In experiments on unstrained Fe2O3 (R-3c), the volume is 10.06 Å³/atom (diffraction). According to DFT (PBE), Fe₂O₃ (R-3c) (+0.5% uniaxial strain along [1-100]) has an atomic volume of 9 Å³ per atom.

Experimentally, MgTiO3 (R-3) has a volume of 10.25 Å³/atom (diffraction). At the DFT (PBEsol) level, MgTiO₃ (R3m) shows an atomic volume of 12 Å³ per atom.

At the r2SCAN meta-GGA level, Ni₃ZnO₄ (Pm-3n) shows an atomic volume of 9 Å³ per atom.

According to SevenNet-l3i5 (machine-learned potential), CoPt₃Ge₄ (Pm) (+2.25% biaxial strain in the (001) plane) has an atomic volume of 16 Å³ per atom.

According to DFT (PBE), InGaAlAs₃ (P3m1) has an atomic volume of 26 Å³ per atom.

According to DFT (PBEsol), ordered Mg₀.₇₅Zn₀.₂₅Se (C2/m) has an atomic volume of 20 Å³ per atom.

According to TPSS, Au₂In₅ (I4/mmm) (at 8 GPa) has an atomic volume of 21 Å³ per atom.

According to PET-OMat-S (machine-learned potential), ordered Zr₀.₅Ti₀.₅Si (Pmmn) (at 12 GPa) has an atomic volume of 15 Å³ per atom.

Experiment gives ZnO (P63mc) a volume of 11.90 Å³/atom (293 K, diffraction). According to DFT (PBEsol), B1 ZnO has an atomic volume of 10 Å³ per atom.

Measurements on unstrained Tl2Cu2SnS4 (Ibam) find a volume of 22.58 Å³/atom (175 K, diffraction). At the PET-OMat-S (machine-learned potential) level, Tl₂Cu₂SnS₄ (Ibam) (-1.2% biaxial strain in the (100) plane) shows an atomic volume of 23 Å³ per atom.

In the lab, AlN (P63mc) shows a volume of 10.43 Å³/atom (diffraction). According to DFT-LDA, B1 AlN has an atomic volume of 8 Å³ per atom.

According to DFT (PBEsol), Pb₄Sn₂Ta₂O₁₃ (Imm2) has an atomic volume of 14 Å³ per atom.

At the SevenNet-0 (machine-learned potential) level, Cs₂FeCdC₆N₆ (Fm-3m) (+2.4% biaxial strain in the (001) plane) shows an atomic volume of 20 Å³ per atom.

According to DFT (PBE), cubic Na₃Bi has an atomic volume of 29 Å³ per atom.

According to DFT (PBEsol), CoIr₃Ni₂Si₃ (I-4m2) has an atomic volume of 14 Å³ per atom.

According to Stillinger-Weber (force field), Cd₄Hg₂SeS₅ (P3m1) has an atomic volume of 25 Å³ per atom.

At the PBE+D3(BJ) level, Al₃B₅N₈ (P3m1) (at 0.5 GPa) shows an atomic volume of 10 Å³ per atom.

At the SevenNet-0 (machine-learned potential) level, ZnSnN₂ (R3m) shows an atomic volume of 14 Å³ per atom.

At the MACE-MPA-0 (machine-learned potential) level, Mg2SnGeO6 (R3) shows an atomic volume of 11 Å³ per atom.

According to rigid-ion Morse (force field), SrAl₂ZrO₆ (R32) (at 4 GPa) has an atomic volume of 10 Å³ per atom.

Experimentally, Fe (Fm-3m) has a volume of 11.58 Å³/atom (diffraction). At the PET-MAD-S 1.6 (machine-learned potential) level, Fe (Fm-3m) shows an atomic volume of 10 Å³ per atom.

According to r2SCAN+D3(BJ), As₂I₂F₁₁ (C2) has an atomic volume of 16 Å³ per atom.

When MgTe (P63mc) is measured, the volume is 33.00 Å³/atom (diffraction). At the PBE+SOC level, wurtzite MgTe (P63mc) shows an atomic volume of 35 Å³ per atom.

At the rev-vdW-DF2 level, K₄P₃Cl₃ (Cm) (remark: doubtful: it relaxed to a cell whose proportions differ from the given one's by over 8%) shows an atomic volume of 36 Å³ per atom.